cuprous aluminum tetrachloride (CuAlCl4) (space group Cmmm) / HSE06 / computed band gap 2.9 eV; vs measured: CuAlCl4 (P-42c): optical gap = 4.39 eV (powder, diffuse reflectance)
aluminum indium nitride AlIn2N3 (space group P-3m1) / PBE0@PBE / computed band gap 2.5 eV
Ni-Au-Cu-Sn compound NiAuCu2Sn4 (space group P3m1) / WC / computed band gap 0.0 eV
In2SeS (space group P-6m2), -0.8% biaxial strain in the (0001) plane / PBE+D3(BJ) / computed band gap 0.7 eV
β-tridymite SiO2 (space group P63/mmc), -1.2% uniaxial strain along [11-20] / PBE0@PBE / computed band gap 8.0 eV; vs measured: unstrained SiO2 (phase not stated): band gap = 9.0 eV (300 K)
In2GaP2Sb (space group P3m1) / HSE03 / computed band gap 0.6 eV
strontium lead zirconium oxide SrPbZr2O6 (space group I-42m) / PBE / computed band gap 3.4 eV
thallium rubidium hydride TlRbH2 (space group P4/mmm), with the lattice vectors of CsRbH2 / r²SCAN / computed band gap 1.1 eV